DFT (PBEsol) run on CdAlSbSe [R3m, No. 160] finished: Debye temperature (elastic) = 231.5 K
HSE03 run on CaCu₄In [F4̄3m, No. 216], +0.75% uniaxial strain along [001] finished: average DOS within approximately ±0.2 eV of the Fermi level = 0.413 states/eV per atom, strain energy = 0.243 meV atom⁻¹, uniaxial stress σ (positive in tension) = 0.626 GPa
HISS run on ilmenite-type zinc metastannate, +1.2% uniaxial strain along [0001] (remark: without LO-TO splitting) finished: highest phonon wavenumber at q = 0 (without LO–TO splitting) = 677 cm-1
HSE06 hybrid DFT run on La₂CaTiO₆ [R3̄, No. 148], on the lattice of La2PbTiO6 finished: calculated lowest direct band-gap energy E_dir = 4.800 eV
r²SCAN+D3(BJ) run on rhombohedral indium monoselenide finished: a = 4.023 Å, c = 25.31 Å, crystallographic density D_x = 5.444 g/cm^3, mean nearest-neighbour distance = 2.643 Å; vs expt.: a = 4, c = 24.946 Å (γ-3R, single crystal), density 5.59 g/cm³ (rhombohedral)
DFT (PBEsol) run on Al₂SSe₂ [I4₁md, No. 109] finished: calculated energy band gap = 2.47 eV
HSE06 hybrid DFT run on Y₂SiAlC [P4/mmm, No. 123] finished: average DOS within approximately ±0.2 eV of the Fermi level = 0.387 states/eV per atom
DFT (PBEsol) run on MgZn₅CdS₇ [Cm, No. 8] finished: atomic volume = 20.4 Å3/atom
MACE-MPA-0 (machine-learned potential) run on EuCuGe₃ [I4mm, No. 107] finished: atomic volume = 20.1 Å3/atom
PET-OMat-S (machine-learned potential) run on LaIr₃Ni₂ [P6/mmm, No. 191] finished: formation energy = -0.43 eV atom⁻¹
GW (G₀W₀@HSE06) run on KInCl3 [R3], +1% biaxial strain in the (0001) plane finished: calculated lowest direct band-gap energy E_dir = 4.946 eV
r²SCAN+D4 run on CaCu [Cmcm, No. 63] finished: atomic volume = 23.3 Å3/atom
DFT (PBEsol) run on Ga₄B₂PSb₅ [P3m1, No. 156] finished: C44 = 36.72 GPa, polycrystalline Poisson's ratio ν (Hill average) = 0.240, hardness (Vickers, empirical estimate) = 6.376 GPa, v_L (polycrystal) = 4.708 km s⁻¹, S-wave velocity of the polycrystalline material = 2.752 km s⁻¹, Debye temperature (elastic) = 318.0 K
SevenNet-l3i5 (machine-learned potential) run on BaZrP2O8 [P-3m1] finished: atomic volume = 15.8 Å3/atom
HSE06 hybrid DFT run on Pd₂Tl₃ [P3̄m1, No. 164] finished: bulk modulus B_0 = 70 GPa
DD-RSH-CAM run on orthorhombic GeS [Pnma], +3% shear strain between [010] and [100] finished: calculated lowest direct band-gap energy E_dir = 1.773 eV; vs expt.: unstrained GeS (Pnma): smallest direct gap 1.6 eV (single crystal, room-temperature absorption)